Calculated properties

Within PBE, BiO6RuSc2 in R3, rhombohedral (-1.5% isotropic strain within the (0001) plane) is found to have a density of states N(E) averaged over approximately E_F ± 0.2 eV of 0.476 states/eV per atom, a spin polarization near the Fermi level of -98.24 %, a maximum local spin moment of 0.596 Bohr magnetons, an elastic strain energy of 3.996 meV atom⁻¹ and a half-trace of the in-plane stress tensor (compression negative) of -3.270 GPa.
ordered Ga0.5In0.5Co3N in P4/mmm, tetragonal was studied in PET-OMat-S (machine-learned potential), where its K_0 equals 187 GPa.
AlBi2FeO6 in R3, rhombohedral was studied in vdW-DF-C09 (remark: doubtful), where its electron effective mass equals 4.91 m_0.
Within PBEsol, AuS2Sb in R-3m, rhombohedral is found to have an enthalpy of formation of 0.0 eV atom⁻¹.
BRe3 in Cmcm, orthorhombic ((001) in-plane biaxial strain of -1.5%, no out-of-plane cell relaxation) was studied in PBEsol, where its density of states N(E) averaged over approximately E_F ± 0.2 eV equals 0.550 states/eV per atom, its elastic strain energy equals 16.54 meV atom⁻¹ and its half-trace of the in-plane stress tensor (compression negative) equals -14.83 GPa.
Within PBEsol, Cs2LiLaF6 in Fm-3m is found to have a Voigt–Reuss–Hill shear modulus of 11.44 GPa, a Young's modulus (Voigt–Reuss–Hill average) of 30.95 GPa, a second-order elastic constant C11 of 41.63 GPa, a second-order elastic constant C12 of 31.50 GPa and a second-order elastic constant C44 of 19.56 GPa.
Within revTPSS, AsGa4N3 in Pmm2, orthorhombic is found to have a calculated VBM–CBM gap of 0.0 eV.
Within LDA, MoTiS4 in P-3m1 (+3% biaxial strain in the (0001) plane) (remark: doubtful: the average over energy may be far from the value at the Fermi level itself, and can even change the other way) is found to have a density of states N(E) averaged over approximately E_F ± 0.4 eV of 0.264 states/eV per atom.
L12 FeNi3 (-1.5% isotropic strain within the (001) plane) was studied in r2SCAN, where its atomic volume equals 11 Å³/atom. Experiment gives unstrained FeNi3 (Pm-3m) a volume of 11.14 Å³/atom (diffraction).
Ba2CrO8Si2 in P4bm, tetragonal was studied in MACE-MPA-0 (machine-learned potential), where its Voigt–Reuss–Hill shear modulus equals 33.88 GPa, its Young's modulus (Voigt–Reuss–Hill average) equals 89.28 GPa, its second-order elastic constant C11 equals 162.1 GPa, its second-order elastic constant C12 equals 86.01 GPa, its second-order elastic constant C13 equals 43.00 GPa and its second-order elastic constant C33 equals 102.6 GPa.
Within BLYP, cubic barium titanate is found to have a K_0 of 148 GPa. Experiment gives it a bulk modulus of 200 GPa (cubic perovskite).
AlAsBN in R3m, rhombohedral (-1.5% isotropic strain within the (10-10) plane) was studied in PET-OMat-S (machine-learned potential) (remark: without LO-TO splitting), where its highest phonon wavenumber at q = 0 (without LO–TO splitting) equals 849 cm-1.